Calculated properties

Experimentally, InSe (R3m) has a smallest direct gap of 1.35 eV (rhombohedral). Within PBE+D3, gamma-InSe (R3m) is found to have a calculated Eg (direct) of 0.299 eV.
Within PBEsol, the ordered Ga0.5Al0.5P0.5Sb0.5(11-20) surface (R3m) (thickness t = 6.2 Å) is found to have a calculated Eg (direct) of 0.165 eV.
Experimentally, bulk Si3N4 (cubic spinel, Fd-3m) has a band gap of 4.8 eV (powder, soft X-ray absorption and emission spectroscopy). Within HSE06@PBE, the (0001) surface of beta-Si3N4 (P63/m) (5.8 Å film) is found to have a calculated Eg (direct) of 3.676 eV.
Within PBE, the Cd2AsCl(11-20) surface (P3m1) (thickness t = 8.9 Å) is found to have a calculated Eg (direct) of 0.737 eV.